Computed values

In the lab, UGeS (P4/nmm) shows an ordered moment of 1.26 μB (for U, 4 K, neutron powder diffraction). HSE06 gives UGeS in I4/mmm an electronic density of states near the Fermi level (within about 0.2 eV) of 0.202 states/eV per atom, a spin polarization around the Fermi energy of 20.70 % and a largest atomic spin magnetic moment of 1.898 μ_B.

BEEF-vdW predicts that Lu2WMo in P4mm, No. 99 (in the unit cell of Sc2WMo) has an electronic density of states near the Fermi level (within about 0.2 eV) of 0.763 states/eV per atom and an average vF of 3.700 10⁵ m/s.

r²SCAN gives AlNi in C2/m, No. 12 an electronic density of states near the Fermi level (within about 0.2 eV) of 0.375 states/eV per atom.

TM gives BaCrS2 in P4/nmm (-3% biaxial strain in the (001) plane) an electronic density of states near the Fermi level (within about 0.2 eV) of 0.139 states/eV per atom, a spin polarization around the Fermi energy of 54.47 %, a largest atomic spin magnetic moment of 3.455 μ_B, a ΔE vs. the undeformed cell of 23.22 meV atom⁻¹ and a mean in-plane normal stress in the tension-positive convention of -5.496 GPa.

HISS gives SrCo3B in Imma, No. 74 (remark: doubtful: it relaxed to a cell whose proportions differ from the given one's by over 8%) an electronic density of states near the Fermi level (within about 0.2 eV) of 0.182 states/eV per atom, a spin polarization around the Fermi energy of -4.66 % and a largest atomic spin magnetic moment of 1.889 μ_B.

BLYP gives CoAu3Sn4 in P-3m1, No. 164 an electronic density of states near the Fermi level (within about 0.2 eV) of 0.440 states/eV per atom.

r²SCAN predicts that TaFe6Ga in P4/mmm, No. 123 (uniaxial strain ε = -3% along [001]) has an electronic density of states near the Fermi level (within about 0.2 eV) of 0.435 states/eV per atom, a spin polarization around the Fermi energy of -57.89 % and a largest atomic spin magnetic moment of 2.323 μ_B.

r²SCAN predicts that Nb3SeS in Cmcm, No. 63 (remark: doubtful) has an electronic density of states near the Fermi level (within about 0.2 eV) of 0.482 states/eV per atom.

LAK predicts that SbGa2NAs2 in Imm2, No. 44 has an electronic density of states near the Fermi level (within about 0.2 eV) of 0.283 states/eV per atom.

SCAN gives Mn2FeInN in P4/mmm, No. 123 (remark: doubtful: it relaxed to a cell whose proportions differ from the given one's by over 8%) an electronic density of states near the Fermi level (within about 0.2 eV) of 0.555 states/eV per atom, a spin polarization around the Fermi energy of -45.60 % and a largest atomic spin magnetic moment of 3.406 μ_B.

HSE06 predicts that Fe3Co3Ni4 in P3m1 has an electronic density of states near the Fermi level (within about 0.2 eV) of 0.432 states/eV per atom, a spin polarization around the Fermi energy of -54.00 % and a largest atomic spin magnetic moment of 2.996 μ_B.

SCAN gives TaN in P63/mmc (at 1.5 GPa) an electronic density of states near the Fermi level (within about 0.2 eV) of 0.246 states/eV per atom and an average vF of 4.980 10⁵ m/s.

r²SCAN predicts that TaCr2CN2 in P3m1 has an electronic density of states near the Fermi level (within about 0.2 eV) of 0.353 states/eV per atom.

PBEsol predicts that W2RuPd2Si4 in P3m1, No. 156 (in the unit cell of W2RuNi2Si4) has an electronic density of states near the Fermi level (within about 0.2 eV) of 0.413 states/eV per atom, a Voigt–Reuss–Hill shear modulus of 53.95 GPa, a Hill Young's modulus EH of 152.5 GPa, a c11 of 364.3 GPa, a c12 of 253.7 GPa and a c13 of 254.3 GPa.

PBEsol gives Sc2CoSiGe in C2/m, No. 12 an electronic density of states near the Fermi level (within about 0.2 eV) of 0.635 states/eV per atom.

MS2 predicts that SiC in P-4m2 has an electronic density of states near the Fermi level (within about 0.2 eV) of 0.244 states/eV per atom.

r2SCAN+D3(BJ)-ATM+SOC predicts that TaW4 in I4/m, No. 87 has an electronic density of states near the Fermi level (within about 0.2 eV) of 0.341 states/eV per atom.

HSE06 gives CV2 in P-3m1 (-2.4% uniaxial strain along [0001]) an electronic density of states near the Fermi level (within about 0.2 eV) of 0.307 states/eV per atom, an average vF of 2.913 10⁵ m/s, a ΔE vs. the undeformed cell of 9.592 meV atom⁻¹ and an axial stress under uniaxial loading (tensile positive) of -12.49 GPa.

HSE06 predicts that Ca4Cu3Zn in Pmm2, No. 25 has an electronic density of states near the Fermi level (within about 0.2 eV) of 0.470 states/eV per atom.

r2SCAN+rVV10 gives LiPt4Ni2Pd2 in Imm2, No. 44 an electronic density of states near the Fermi level (within about 0.2 eV) of 0.711 states/eV per atom, a spin polarization around the Fermi energy of -26.88 % and a largest atomic spin magnetic moment of 1.077 μ_B.

Experimentally, Mn3Sn (P63/mmc) has an ordered moment of 3 μB (hexagonal, AB-stacked breathing kagome, for Mn, neutron diffraction). HSE06 gives hexagonal Mn3Sn an electronic density of states near the Fermi level (within about 0.2 eV) of 0.514 states/eV per atom, a spin polarization around the Fermi energy of -57.17 % and a largest atomic spin magnetic moment of 4.163 μ_B.

r²SCAN gives MoRh6Sn in P4/mmm, No. 123 (+1% biaxial strain parallel to (001)) an electronic density of states near the Fermi level (within about 0.2 eV) of 0.604 states/eV per atom, a ΔE vs. the undeformed cell of 3.357 meV atom⁻¹ and a mean in-plane normal stress in the tension-positive convention of 3.765 GPa.

r²SCAN gives MgCoAu2B in P4/mmm an electronic density of states near the Fermi level (within about 0.2 eV) of 0.268 states/eV per atom, a spin polarization around the Fermi energy of 6.79 % and a largest atomic spin magnetic moment of 1.675 μ_B.

SOGGA predicts that GeC in Imm2, No. 44 has an electronic density of states near the Fermi level (within about 0.2 eV) of 0.257 states/eV per atom.